{"formula": "La1 Lu1 O8 Ta2", "sg": "C2, monoclinic", "xc": "r2SCAN", "remark": "without LO-TO splitting", "highest optical phonon frequency at Γ [cm⁻¹]": 815}
{"formula": "C1 Ge2 Si1 Sn4", "sg": "Amm2, orthorhombic", "xc": "PET-MAD-S 1.6 (machine-learned potential)", "Voigt–Reuss–Hill shear modulus [GPa]": 26.72, "isotropic Young's modulus in the Voigt–Reuss–Hill (VRH) scheme [GPa]": 69.54, "highest zone-center phonon frequency of the computed cell [cm⁻¹]": 518.8, "Hill-averaged Poisson ratio": 0.301, "longitudinal sound speed in the polycrystalline material [km s⁻¹]": 4.139, "transverse acoustic velocity v_T in polycrystalline form [km s⁻¹]": 2.208}
{"formula": "Nb1 Ta6", "sg": "R-3, rhombohedral", "xc": "HSE06", "remark": "without LO-TO splitting", "highest optical phonon frequency at Γ [cm⁻¹]": 161}
{"formula": "CaLiP", "sg": "P63/mmc", "xc": "HSE06", "CBM effective mass [m_0]": 0.47}
{"formula": "O3 Sb1 Y1", "sg": "R3m, rhombohedral", "case": "under 1.5 GPa", "xc": "PBEsol", "static dielectric constant κ": 9.0}
{"formula": "C1 Mg1 N2", "sg": "Pnma, orthorhombic", "case": "under 6 GPa", "xc": "r2SCAN", "remark": "without LO-TO splitting", "highest optical phonon frequency at Γ [cm⁻¹]": 2207}
{"formula": "KAlSe2O8", "sg": "C2/m", "xc": "r2SCAN", "mean atomic volume [Å^3/atom]": 14.2}
{"formula": "Rh1 Ta1 Ti1 W1", "sg": "F-43m, cubic", "xc": "r2SCAN", "average v_F [10⁵ m/s]": 3.842, "ħω_p (directional average) [eV]": 3.142, "ρ_0λ averaged over transport directions [10⁻¹⁶ Ω m²]": 23.25}
{"formula": "P1 Si2 Zr6", "sg": "P-62m, hexagonal", "xc": "r2SCAN", "resistivity ρ at 300 K [μΩ cm]": 29.6}
{"formula": "wolframite-type NiMoO4", "case": "-1% (010) biaxial strain", "experiment": "unstrained NiMoO4 (P2/c): band gap = 1.7 eV (polycrystal, 295 K, optical reflectance edge)", "xc": "optB88-vdW", "remark": "not the ground state", "computed E_gap [eV]": 0.49}
{"formula": "Cu2AlSi", "sg": "Fm-3m", "xc": "r2SCAN", "remark": "doubtful", "D(E) averaged from about 0.2 eV below to about 0.2 eV above E_F [states/eV per atom]": 0.456, "average v_F [10⁵ m/s]": 9.379}
{"formula": "Mg1 N1 Sc1 Zr2", "sg": "P4/mmm, tetragonal", "case": "+2.4% (001) biaxial strain", "xc": "LDA", "frequency of the lowest Γ-point optical mode (negative values denote imaginary frequencies) [cm⁻¹]": 174.5}